SrPbSn2O6 in P4/mmm
functional: PBE
lattice constant a: 4.119 Å
lattice constant c: 8.239 Å
density: 7.463 g/cm³
mean distance to the nearest neighbour: 2.227 Å

WMoO6 in Pmm2, at 20 GPa
functional: PBE
lattice constant a: 3.700 Å
lattice constant b: 7.339 Å
lattice constant c: 3.815 Å
density: 6.024 g/cm³
mean distance to the nearest neighbour: 1.799 Å
longest distance from W to its first shell of neighbours: 1.867 Å

β-quartz GeO₂, at 12 GPa
functional: PBEsol
lattice constant a: 4.895 Å
density: 4.071 g/cm³
change in volume: -13.40 %
expt.: GeO2 (rutile, P42/mnm) at ambient pressure: density 6.26 g/cm³ (X-ray)

KAuSeO₆ in P312, at 12 GPa
functional: PBE
lattice constant a: 5.021 Å
lattice constant c: 5.316 Å
density: 5.881 g/cm³
mean distance to the nearest neighbour: 1.905 Å
shortest distance from Au to its first shell of neighbours: 1.998 Å
longest distance from Au to its first shell of neighbours: 1.998 Å

AgCoAl in I4mm, +3% isotropic strain within the (001) plane
functional: PBEsol
lattice constant a: 2.970 Å
lattice constant c: 9.285 Å
density: 7.855 g/cm³
mean distance to the nearest neighbour: 2.508 Å
shortest distance from Co to its first shell of neighbours: 2.402 Å
longest distance from Co to its first shell of neighbours: 2.402 Å

Sr₂HfSnO₆ in I4/m
functional: PBEsol
lattice constant a: 5.698 Å
lattice constant c: 8.220 Å
density: 7.072 g/cm³
mean distance to the nearest neighbour: 2.164 Å

CdInAlO4 in R3m, at 3 GPa
functional: PBE
lattice constant a: 3.335 Å
lattice constant c: 27.16 Å
density: 6.058 g/cm³
mean distance to the nearest neighbour: 2.006 Å
shortest distance from O to its first shell of neighbours: 1.847 Å
longest distance from O to its first shell of neighbours: 2.224 Å

PdNiGe₂ in Pmn2₁, +1.2% isotropic strain within the (001) plane
functional: PBE
lattice constant a: 3.596 Å
lattice constant b: 5.697 Å
lattice constant c: 6.015 Å
density: 8.365 g/cm³
mean distance to the nearest neighbour: 2.445 Å
shortest distance from Pd to its first shell of neighbours: 2.438 Å

YSbTe₄ in P6̄m2
functional: PBE
lattice constant a: 4.359 Å
lattice constant c: 12.42 Å
density: 5.861 g/cm³
mean distance to the nearest neighbour: 3.090 Å
shortest distance from Te to its first shell of neighbours: 3.051 Å
longest distance from Te to its first shell of neighbours: 3.129 Å

MgZnSe2 in Cm, +2.4% uniaxial strain along [001]
functional: PBEsol
lattice constant a: 15.10 Å
lattice constant b: 4.049 Å
lattice constant c: 7.280 Å
density: 4.208 g/cm³
mean distance to the nearest neighbour: 2.481 Å
shortest distance from Mg to its first shell of neighbours: 2.542 Å

PtFeCo₃Ni₃ in P4mm, -0.5% isotropic strain within the (001) plane
functional: PBE
lattice constant a: 3.576 Å
lattice constant c: 7.263 Å
density: 10.79 g/cm³
mean distance to the nearest neighbour: 2.508 Å
shortest distance from Ni to its first shell of neighbours: 2.497 Å
longest distance from Ni to its first shell of neighbours: 2.617 Å

HfTi₂NiSi₄ in Pm, at 10 GPa
functional: PBEsol
lattice constant a: 4.938 Å
lattice constant b: 3.805 Å
lattice constant c: 5.987 Å
density: 6.733 g/cm³
mean distance to the nearest neighbour: 2.410 Å
shortest distance from Ti to its first shell of neighbours: 2.532 Å

TaCr₆Sn₂Ge₄ in P6/mmm
functional: PBE
lattice constant a: 5.063 Å
lattice constant c: 8.784 Å

NaSr₃BiO₆ in R3̄c, +2.4% uniaxial strain parallel to [11̄00]
functional: PBE
lattice constant a: 10.24 Å
lattice constant c: 11.85 Å
density: 5.559 g/cm³
mean distance to the nearest neighbour: 2.272 Å
shortest distance from Na to its first shell of neighbours: 2.457 Å
longest distance from Na to its first shell of neighbours: 2.507 Å

Li₄MoFe₃P₄ in Amm2
functional: PBE
lattice constant a: 3.679 Å
lattice constant b: 7.499 Å
lattice constant c: 12.27 Å
density: 4.072 g/cm³
mean distance to the nearest neighbour: 2.383 Å
shortest distance from P to its first shell of neighbours: 2.225 Å

vaterite CaCO₃ (Ama2 model), +2% isotropic strain within the (001) plane
functional: PBE
lattice constant a: 8.697 Å
lattice constant b: 6.678 Å
lattice constant c: 4.496 Å
density: 2.546 g/cm³
mean distance to the nearest neighbour: 1.513 Å
shortest distance from Ca to its first shell of neighbours: 2.367 Å
expt.: CaCO3 (Ama2): a = 8.491, b = 6.391, c = 4.503 Å (diffraction, on the paper's own axes); unstrained CaCO3 (hexagonal): density 2.71 g/cm³ (single crystal)